Calculated properties

At the PET-OMAD-S (machine-learned potential) level, bixbyite In2O3 [Ia-3] (under biaxial strain of -1% in the (001) plane) shows an average volume per atom of 13.0 Å3/atom. As measured, unstrained In2O3 (Ia-3) has a volume of 12.94 Å³/atom (diffraction).

At the PBEsol level, Sn2Bi2Te5 [Cm] shows an average volume per atom of 33.6 Å3/atom.

According to PBEsol, Hf3Al3C5 [P63/mmc] (-0.5% biaxial strain in the (0001) plane) has an average volume per atom of 11.7 Å3/atom.

At the PBEsol level, SnGeSi8 [R3m] (under biaxial strain of -0.75% in the (0001) plane) shows an average volume per atom of 21.4 Å3/atom.